DFT results

Task: estimate the PBE+D3(BJ) result for Cl8HfSn in P2, monoclinic (-1.5% uniaxial strain along [100]).
Answer: calculated direct band gap 2.457 eV

Q: What does EAM (force field) give for Co3Cu2Ni in Cm, monoclinic?
A: The cell volume per atom is 11.3 A^3/atom.

Task: estimate the DFT-LDA result for BaO4S in Cmcm, orthorhombic.
Answer: cell volume per atom 15.9 A^3/atom
In experiments on BaO4S (Pnma), the volume is 14.45 Å³/atom (diffraction).

Task: estimate the SCAN result for H2KO3PTe in Cm, monoclinic (+2.4% uniaxial strain along [010]).
Answer: cell volume per atom 16.4 A^3/atom

Q: What does GGA-PBE give for GeO4Si in I-4m2, tetragonal?
A: The formation energy is -1.94 eV/atom.

Task: estimate the GGA-PBEsol result for Mg6O7Zn in R-3m, rhombohedral (-0.75% biaxial strain in the (10-10) plane).
Answer: out-of-plane strain ε_⊥ for the (10-10) orientation 0.385 %

Task: estimate the PET-OMAD-S (machine-learned potential) result for HfSi8Ta2Ti in Pm, monoclinic (-1.2% biaxial strain in the (001) plane).
Answer: cell volume per atom 14.5 A^3/atom

Q: What does CHGNet 0.3.0 (machine-learned potential) give for half-Heusler PtSbSc?
A: The cell volume per atom is 22.0 A^3/atom.